alpha-germanium(II) telluride, under 1 GPa | GGA-PBEsol | shear modulus (Hill average) 37.08 GPa | Young's modulus (Hill average) 89.16 GPa | elastic constant C11 114.8 GPa | elastic constant C12 20.77 GPa | elastic constant C13 30.76 GPa [lab value: GeTe (R3m) at ambient pressure: shear modulus = 23.4 GPa (ultrasonic pulse-echo time of flight); GeTe (rhombohedral, R3m) at ambient pressure: Young's modulus = 58.5 GPa (ceramic, 300 K, derived from ultrasonic sound velocities)]
cubic boron monoarsenide [F4̄3m, cubic], biaxially strained by +3% in the (001) plane, cell otherwise fixed | PET-OMat-S (machine-learned potential) | energy relative to the unstrained cell 23.11 meV/atom | mean in-plane stress, positive in tension 8.328 GPa
Mg₅Cd [P6̄2m, hexagonal] | RPBE | density of states within about 0.4 eV of the Fermi level 0.356 states/eV per atom | highest zone-centre vibration of the computed cell 253.5 cm⁻¹
CsCl-type CsBr [Pm-3m] | GGA-PBEsol (remark: without LO-TO splitting) | top optical phonon 69 cm⁻¹ [lab value: highest zone-centre phonon = 76.39 cm⁻¹ (measured phonon dispersion)]
NaBr (sodium bromide) [Fm3̄m, cubic], cell parameters taken from NaCl | WC | mean electron mass 0.29 electron masses
cubic zirconium(III) nitride | GGA-PBEsol | elastic constant C44 123.8 GPa | Poisson's ratio (Hill average) 0.253 | longitudinal speed of sound in a polycrystal 8.074 km/s | transverse speed of sound in a polycrystal 4.641 km/s | elastic Debye temperature 673.8 K [lab value: C44 = 138 GPa (295 K, neutron scattering), Poisson's ratio = 0.25, Debye temperature = 515 K (B1, calorimetric, computed per mole of metal atoms only, low-temperature specific heat)]
Mg₂ZnO₃ [P3̄m1, trigonal] | GGA-PBEsol | theoretical band gap 3.04 eV
rock-salt tantalum(IV) carbide, biaxially strained by +1.6% in the (001) plane, cell otherwise fixed | MACE-MPA-0 (machine-learned potential) (remark: without LO-TO splitting) | top optical phonon 425 cm⁻¹
NaSrAs [P6̄2m, hexagonal] | GGA-PBEsol | volume 26.5 Å³ per atom [lab value: volume = 27.04 Å³/atom (diffraction)]
Cs2NaSbCl6 double perovskite [Fm-3m] | HSE06 | theoretical smallest direct gap 4.081 eV
C (carbon) [Fd3̄m, cubic], -0.8% equibiaxial strain in (001) | GGA-PBE | volume 5.6 Å³ per atom [lab value: unstrained C (Fd-3m): volume = 5.67 Å³/atom (293 K, diffraction)]
D022 niobium trialuminide | PBE+rVV10L | density of states within about 0.2 eV of the Fermi level 0.135 states/eV per atom
zinc-blende aluminum monophosphide [F4̄3m, cubic] | HSE06@PBE | theoretical band gap 2.31 eV [lab value: band gap = 2.5 eV (sphalerite, 298 K)]
Li₃Sb (trilithium antimonide) [Fm3̄m, cubic], ε_[111] = -2.25%, uniaxial | r²SCAN | lattice constant a 6.484 Å | density 3.475 g/cm³ | mean distance to the nearest neighbour 2.765 Å | shortest distance from Sb to its first shell of neighbours 2.764 Å | longest distance from Sb to its first shell of neighbours 2.822 Å | mean transverse strain 0.033 % [lab value: unstrained Li3Sb (Fm-3m): a = 6.572 Å (powder); unstrained Li3Sb (β, Fm-3m): density = 3.29 g/cm³]
ordered ZnS₀.₅Te₀.₅ [R3m, rhombohedral] | GGA-PBEsol | lattice constant a 4.044 Å | lattice constant c 19.85 Å | density 5.146 g/cm³ | mean distance to the nearest neighbour 2.397 Å | shortest distance from S to its first shell of neighbours 2.305 Å | longest distance from S to its first shell of neighbours 2.420 Å
SrLiP [P6₃/mmc, hexagonal] | GGA-PBEsol | shear modulus (Hill average) 39.27 GPa | Young's modulus (Hill average) 92.52 GPa | elastic constant C11 109.7 GPa | elastic constant C12 21.08 GPa | elastic constant C13 25.48 GPa
LaSi₂Ge₂ [P3̄m1, trigonal], cell parameters taken from LaAl₂Ge₂ | r²SCAN | density of states within about 0.2 eV of the Fermi level 0.519 states/eV per atom | Drude plasma energy (mean over directions) 4.861 eV | Drude plasma energy (in the basal plane) 4.796 eV | Drude plasma energy (along c) 4.986 eV | resistivity times mean free path, ρλ (mean over directions) 13.67 10⁻¹⁶ Ω m² | resistivity times mean free path, ρλ (in the basal plane) 13.93 10⁻¹⁶ Ω m²
NaCl-type yttrium monoselenide | GGA-PBEsol | electrons' mean free path at 300 K 3.601 nm
A15 Nb₃Sb | GGA-PBEsol | longitudinal speed of sound in a polycrystal 5.769 km/s | transverse speed of sound in a polycrystal 3.115 km/s | elastic Debye temperature 395.4 K [lab value: Debye temperature = 345 K (by calorimetry)]
WMoSi [F-43m] | PW91 | density of states within about 0.2 eV of the Fermi level 0.712 states/eV per atom | mean Fermi velocity 5.140 10⁵ m/s
VSe (vanadium(II) selenide) [P6₃/mmc, hexagonal] | LDA (remark: not the ground state) | net moment 0.86 μB per atom
hexagonal-diamond Ge [P63/mmc] | r²SCAN+rVV10 (remark: doubtful: the gap is so narrow that the bands may be crossed or inverted) | theoretical smallest direct gap 0.029 eV
In₂GaP₂As [I4̄m2, tetragonal] | GFN1-xTB (tight binding) | volume 25.2 Å³ per atom
WMoGeSi [P3m1] | GGA-PBEsol | bulk modulus 215 GPa
hexagonal close-packed osmium, +0.8% equibiaxial strain in (0001) | GGA-PBEsol | resistivity from phonons at 300 K (in the basal plane) 8.813 μΩ cm | resistivity from phonons at 300 K (along c) 5.511 μΩ cm | electron-phonon coupling constant λ 0.425 | electrons' mean free path at 300 K 8.272 nm [lab value: unstrained Os (P63/mmc): resistivity = 9.66 μΩ cm (273 K), electron–phonon coupling constant = 0.39 (by McMillan's formula, from Tc and Debye temperature, mu* = 0.13); unstrained Os (hexagonal close packed, P63/mmc): resistivity = 9.5 μΩ cm (293 K)]
AuGa2 [Fm-3m], on the lattice of AuAl2 | r²SCAN | electron-phonon coupling constant λ 0.511 | electrons' mean free path at 300 K 12.56 nm [lab value: unstrained AuGa2 (fluorite, Fm-3m): electron–phonon coupling constant = 0.442 (single crystal, by McMillan's formula, from measured Tc, assuming mu* = 0.1)]
zinc-blende aluminium arsenide, biaxially strained by +2% in the (111) plane, cell otherwise fixed | PET-MAD-S 1.6+D3(BJ) (machine-learned potential) | energy relative to the unstrained cell 9.659 meV/atom | mean in-plane stress, positive in tension 3.265 GPa
6H-carborundum | PBE0@PBE | theoretical smallest direct gap 4.796 eV [lab value: SiC (3C, F-43m): smallest direct gap = 6.0 eV (298 K)]
ordered Ge₀.₇₅Si₀.₂₅ [P4̄m2, tetragonal], +3% equibiaxial strain in (001) | Tersoff (force field) | volume 22.8 Å³ per atom
α-sodium cobalt oxide, -0.5% equibiaxial strain in (0001) | LDA (VWN) (remark: doubtful) | hole mass (harmonic mean over directions) 3.672 m_e
Cu₂PdH₂ [I4/mmm, tetragonal] | PET-MAD-S 1.6 (machine-learned potential) | bulk modulus 137 GPa
rock-salt strontium monoxide [Fm3̄m, cubic] | GGA-PBE | hole mass (harmonic mean over directions) 0.862 m_e | shear modulus (Hill average) 55.47 GPa | Young's modulus (Hill average) 136.7 GPa | elastic constant C11 161.2 GPa | elastic constant C12 46.94 GPa [lab value: shear modulus = 58.7 GPa, Young's modulus = 143 GPa (cubic, polycrystal, 293 K), C11 = 173 GPa (NaCl type, single crystal, 298 K), C12 = 43.5 GPa (cubic, single crystal, 300 K)]